r²SCAN run on Zn2Pt2GeO8 [C2/m] finished: volume = 11.2 Å³/atom
r²SCAN run on Ba3Y4O9 (barium yttrium oxide) [R32] finished: bulk modulus = 110 GPa
HSE06 run on Mg4ZnS5 [R3m] finished: volume = 22.2 Å³/atom
HSE06 run on Ag3Cu3P2S8 [P1] finished: calculated band gap = 2.34 eV [expt.: Ag1.5Cu1.5PS4 (alloy, Pmn21): band gap 2.37 eV (diffuse reflectance)]
r2SCAN+U run on Ni2(AsO4)Cl [I41/amd] finished: calculated band gap = 3.17 eV
isotropic Eliashberg theory in r2SCAN run on K3La2AsS2 [R-3m], spin-orbit: if heavy finished: superconducting temperature by isotropic Eliashberg theory in r2SCAN, with any correction for spin-orbit coupling = 0.0 K
r²SCAN run on intermetallic LaPt4Ag [F-43m] finished: density = 15.31 g/cm³, energy above competing phases = -27 meV/atom, cohesive energy = 5.71 eV/atom, states at Fermi level = 0.87 per eV per atom
r²SCAN run on Ti8C4N3 [C2/m] finished: resistivity at 300 K = 24.6 μΩ cm
r2SCAN+rVV10 run on AgBi4Cu3O4S4 [P-42m] finished: bulk modulus = 96 GPa
r²SCAN run on V4C3 (vanadium carbide) [Cmmm], spin-orbit: if heavy finished: logarithmic mean energy of the phonons that couple in r2SCAN, with any correction for spin-orbit coupling = 35.8 meV, London penetration depth without defects in r2SCAN, with any correction for spin-orbit coupling = 61 nm, coherence length without defects in r2SCAN, with any correction for spin-orbit coupling = 115 nm, spread of the superconducting gap over the Fermi surface in r2SCAN, with any correction for spin-orbit coupling = 74 %, product of λ and the phonons' mean square energy in r2SCAN, with any correction for spin-orbit coupling = 1024 meV²
r²SCAN run on Bi4GeTe7 [P-3m1] finished: formation energy = -0.22 eV/atom [expt.: formation enthalpy -191 kJ/mol (quantitative DTA)]
r²SCAN run on intermetallic ZrNb7(110) surface [P4/mmm] finished: surface energy = 2.09 J/m2